Calculated properties

formula  symmetry  case  functional  result  observed
L12 PdCu$_3$  #221  -  MS2  volume 12.2 Å³ per atom  volume 12.56 Å³/atom (diffraction)
rhombohedral bismuth triiodide  #148  -  rev-vdW-DF2  lattice constant a 7.564 Å; lattice constant c 20.775 Å  a = 7.516 Å (BiI3 type)
honeycomb lithium iridate  -  -  r2SCAN+D3  formation energy -1.58 eV per atom  -
Ba2YGaTe5  Cmc21  on the r2SCAN+rVV10 structure  an optimally tuned hybrid with spin-orbit coupling  calculated least direct gap 1.29 eV  band gap 1.08 eV (powder, diffuse reflectance)
montebrasite (LiAl(PO$_4$)(OH))  -  -  revPBE  volume 9.5 Å³ per atom  volume 8.90 Å³/atom (diffraction)
Cs2NaBiCl6  Fm-3m  -  HSE06  formation energy -1.72 eV per atom  -
CuSiO$_3$·H$_2$O dioptase  -  -  r2SCAN0  bulk modulus 105 GPa  -
disilicon dinitride oxide  #36  -  B3LYP  bulk modulus 155 GPa  -